Simulation summary

CoNiGa2Ge2 (P-4m2) / hybrid DFT (HSE06) / atomic volume: 14 Å³ per atom
Ag₂HgSbTe₄ (I4̄2m, no. 121) / DFT (r2SCAN) / atomic volume: 35 Å³ per atom
La3AgAl3Ge2 (P-62m) / WC / density of states within about 0.2 eV of the Fermi energy: 0.501 states/eV per atom
LaZnGe3 (I-4m2) / DFT (LDA) / formation enthalpy: -0.3 eV atom⁻¹
CsTlO₂ (R3m, no. 160) / DFT (r2SCAN) / theoretical bandgap energy: 1.4 eV
CdSiN2 (I-42d) / DFT-PBEsol / theoretical bandgap energy: 1.8 eV
Ba2Sr2Zn (P4/mmm) / DFT-PBEsol (remark: without LO-TO splitting) / ω_max(Γ): 145 cm-1
Tl₃H₂F (Immm, no. 71), at 1.5 GPa / hybrid DFT (HSE06) / atomic volume: 18 Å³ per atom
PbSi₄C₅ (Imm2, no. 44) / GFN1-xTB (tight binding) / electron effective mass: 0.37 m0
MgAl2Te4 (R-3m) / PET-OMat-S+D3(BJ) (machine-learned potential) / modulus of rigidity (Hill average): 12.21 GPa / Hill-averaged Young's modulus: 31.85 GPa / single-crystal elastic constant C11: 65.06 GPa / single-crystal elastic constant C12: 27.57 GPa / single-crystal elastic constant C13: 11.42 GPa / single-crystal elastic constant C33: 33.30 GPa
α-quartz silica, sheared by +6.75% between the [11̄00] and [0001] axes / non-SCC DFTB (tight binding) (remark: without LO-TO splitting) / ω_max(Γ): 1227 cm-1; vs expt.: unstrained SiO2 (P3221): highest zone-centre phonon 1157 cm⁻¹ (1.5 K, infrared reflectivity fit)
NiAlIn (F4̄3m, no. 216) / MS1 / energy of mixing ΔE_mix (reference states: NiIn₂ and NiAl₂, both in space group Fm3̄m): 54.77 meV per atom
ZnSiN₂ (zinc silicon nitride) (I4̄2d, no. 122), +1% (110) biaxial strain / mBEEF / atomic volume: 10 Å³ per atom
ZrNb2CN2 (I4/mmm) / HISS / theoretical bandgap energy: 0.0 eV
Ta₃MoC₄ (Pmmm, no. 47) / DFT (LDA) / density of states within about 0.2 eV of the Fermi energy: 0.386 states/eV per atom
Mg3N2 (P63/mmc) / DFT-PBEsol / modulus of rigidity (Hill average): 73.68 GPa / Hill-averaged Young's modulus: 181.5 GPa / single-crystal elastic constant C11: 211.2 GPa / single-crystal elastic constant C12: 94.31 GPa / single-crystal elastic constant C13: 48.83 GPa
CsAuF₄ (cesium tetrafluoroaurate) (Immm, no. 71) / r²SCAN+D3(BJ)-ATM / average high-frequency dielectric constant: 2.545 / orientationally averaged refractive index in the long-wavelength limit: 1.595
MgO (magnesium oxide) (Fm3̄m, no. 225) / BEEF-vdW / atomic volume: 10 Å³ per atom; vs expt.: volume 9.28 Å³/atom (77 K, diffraction)
Rb₂H₂Te (C2/c, no. 15), (100) plane strained biaxially by +1.6%, remaining dimensions unchanged / DFT-PBEsol / theoretical lowest direct bandgap: 3.101 eV
RbInS2 (I4/mcm), on the lattice of KInS2 / hybrid DFT (HSE06) / theoretical bandgap energy: 3.3 eV
PdCu (R3̄m, no. 166) / hybrid DFT (HSE06) (remark: doubtful: it includes the strain energy of another functional's geometry) / formation enthalpy: -0.2 eV atom⁻¹; vs expt.: PdCu (Pm-3m): formation enthalpy -25.3 kJ/mol
La4Se3SCl4 (Pm) / DFT (LDA) (remark: doubtful: it includes the strain energy of another functional's geometry) / formation enthalpy: -2.4 eV atom⁻¹
ZrPt2Ag (P4/mmm) / DFT-PBEsol / compression modulus: 195 GPa
W₃Ta₂C₅ (P6̄m2, no. 187) / DFT (r2SCAN) / room-temperature resistivity: 32 uOhm cm